Benchmark for CaMnBi2 (P4/nmm)

### Lattice constant a
| source | value | notes |
|---|---|---|
| PBEsol | 4.447 Å | calculated |
| measured | 4.498 Å | 295 K, neutron powder diffraction |
| measured | 4.5 Å | diffraction |

### Volume
| source | value | notes |
|---|---|---|
| PW91 | 28.09 Å³/atom | calculated |
| MACE-MPA-0 (machine-learned potential) | 28.09 Å³/atom | calculated |
| PBEsol | 26.04 Å³/atom | calculated |
| PET-OMat-S (machine-learned potential) | 27.88 Å³/atom | calculated |
| r2SCAN+rVV10 | 27.62 Å³/atom | calculated |
| r²SCAN | 28.3 Å³/atom | calculated |
| measured | 28.05 Å³/atom | diffraction |

### Lattice constant c
| source | value | notes |
|---|---|---|
| PBEsol | 10.53 Å | calculated |
| measured | 11.069 Å | 295 K, neutron powder diffraction |

### Band gap
| source | value | notes |
|---|---|---|
| r²SCAN | 0.00 eV | calculated |
| HSE06 | 0.00 eV | calculated |
| r2SCAN+rVV10 | 0.00 eV | calculated |
| LDA (VWN) | 0.00 eV | calculated |
| measured | 0 eV | a metal, no gap |